Benchmark for NiV2O6 (P-1)

Volume
- calculated, r2SCAN: 10.71 Å³/atom
- calculated, HSE06: 10.97 Å³/atom
- calculated, PBEsol: 10.49 Å³/atom
- calculated, r2SCAN+rVV10: 10.56 Å³/atom
- calculated, r2SCAN+U+rVV10: 10.7 Å³/atom
- calculated, PBE+U: 11.44 Å³/atom
- calculated, PET-OMat-S (machine-learned potential): 11.44 Å³/atom
- calculated, r2SCAN+U: 10.87 Å³/atom
- expt.: 10.88 Å³/atom (diffraction)

Curie-Weiss temperature
- calculated, r2SCAN+U: 11 K
- expt.: 6.8 K (for Ni, from a Curie–Weiss fit, on a polycrystal)